crystal  space group  case  method  volume [Å³/atom]  experimental value
InGaNAs  Pm  -1% [010] uniaxial strain  PBEsol  18.5  -
tetragonal Ba122  -  (001) biaxial strain, ε = +1%  PBEsol  19.0  unstrained BaFe2As2 (I4/mmm): volume 20.43 Å³/atom (293 K, diffraction)
Ag  Cmcm  -  EAM (force field)  18.2  Ag (Fm-3m): volume 17.05 Å³/atom (293 K, diffraction)
Pb3Ti2SiO9  P4/mmm  -  PBEsol  11.5  -